Simulation summary

SrMgO2 [Pnma, No. 62] by r2SCAN meta-GGA → r2SCAN-BTE phonon thermal conductivity at 300 K, maximised over all directions 9.31 W m-1 K-1
Mg2IrAuSb2 [P-4m2, No. 115] by r2SCAN+rVV10, for the best-conducting or the mean polarisation (remark: above a zero of ε1 at 2.17 eV that is too damped to count) → energy ħω_pl of the lowest plasma resonance (highest-conductivity or mean polarisation) 15.62 eV
CdAl2SiP4 [I-42m, No. 121] by r2SCAN+rVV10 → compression modulus 89 GPa
Tb4Ga2O9 [P21/c, No. 14] by Boltzmann equation in r2SCAN → off-diagonal share of κ_lat at 300 K with the r2SCAN meta-GGA 22 %, max-to-min anisotropy ratio of the phonon thermal conductivity at 300 K from r²SCAN BTE calculations 1.32, lattice thermal conductivity along the least conductive direction at 300 K (BTE, r2SCAN) 2.05 W m-1 K-1, average frequency-normalised phonon broadening at 300 K at the r2SCAN level 3.4 %, direction-averaged lattice contribution to the thermal conductivity at 300 K from Boltzmann transport theory at the r2SCAN level 2.39 W m-1 K-1
LaMg2NbN4 [P3121, No. 152] by r2SCAN meta-GGA → compression modulus 106 GPa
MnBe2 [P63/mmc, No. 194] by r2SCAN meta-GGA → volumetric mass density 4.32 g cm⁻³, energy relative to the most stable decomposition products -116 meV per atom, cohesive energy per atom 3.85 eV per atom, density of states at the Fermi energy 0.19 per eV per atom; vs experiment: density 4.494 g/cm³ (X-ray density)
CdI2-type tin diselenide by r2SCAN+rVV10 → volumetric mass density 5.82 g cm⁻³, energy relative to the most stable decomposition products -67 meV per atom, cohesive energy per atom 3.40 eV per atom; vs experiment: density 6.01 g/cm³ (trigonal), cohesive energy 3.03 eV per atom (heats of formation)
Ba2CeThAs4 [Imma, No. 74], temperature: 300 by r2SCAN+rVV10 → r2SCAN-BTE phonon thermal conductivity at 300 K, maximised over all directions 6.16 W m-1 K-1, average lattice thermal conductivity κL at 300 K without isotope scattering (Boltzmann transport equation, r2SCAN) 5.64 W m-1 K-1, fractional four-phonon contribution to the inverse lifetime of heat-carrying phonons at 300 K from Boltzmann transport theory at the r2SCAN level 6.8 %, Λ50 at 300 K (phonon BTE, r2SCAN) 39.8 nm, lattice thermal conductivity along the a axis at 300 K from the Boltzmann transport equation with r2SCAN 6.16 W m-1 K-1, b-axis κl at T = 300 K obtained by solving the BTE with the r²SCAN functional 5.42 W m-1 K-1
Co3AlO6 [R3, No. 146] by r2SCAN meta-GGA → ΔEf -1.7 eV per atom
RaTe (radium telluride) [Fm-3m, No. 225], (210) surface by r2SCAN+rVV10 → γ_surf 0.5 J/m^2
In3Ta2O6 [C2/m, No. 12] by r2SCAN+rVV10, from the optical spectrum → intraband plasma frequency 5.37 eV
ordered W0.5Mo0.5Se2 [P-6m2, No. 187], carriers: holes by PBEsol, with the gap widened to HSE06's → electronic part of the relative permittivity after widening the bandgap to that of HSE06 11.7, static permittivity εs (HSE06-corrected band gap) 12.0
ZnBeGe2N4 [I-4] by r2SCAN meta-GGA → lattice thermal conductivity along the a axis at 300 K from the Boltzmann transport equation with r2SCAN 47.41 W m-1 K-1, b-axis κl at T = 300 K obtained by solving the BTE with the r²SCAN functional 47.41 W m-1 K-1, c-axis κ_lat at 300 K from first-principles Boltzmann transport (r²SCAN) 57.75 W m-1 K-1, Λ50 at 300 K (phonon BTE, r2SCAN) 203.5 nm, average lattice thermal conductivity κL at 300 K without isotope scattering (Boltzmann transport equation, r2SCAN) 60.06 W m-1 K-1, fractional four-phonon contribution to the inverse lifetime of heat-carrying phonons at 300 K from Boltzmann transport theory at the r2SCAN level 2.2 %
Cu3HgZn2GaSiTe8 [P2, No. 3] by strained cells' levels (r2SCAN, without spin-orbit coupling) → DP constant for holes 2.2 eV
Sc2TcRu [Fm-3m, No. 225] by r2SCAN meta-GGA → volumetric mass density 7.22 g cm⁻³, energy relative to the most stable decomposition products 213 meV per atom, density of states at the Fermi energy 1.16 per eV per atom
delafossite CuScO2 [R-3m] by r2SCAN+U, at 300 K with vibrations → r2SCAN+U volume at 300 K including vibrational effects 12.85 Å3/atom; vs experiment: volume 12.75 Å³/atom (diffraction)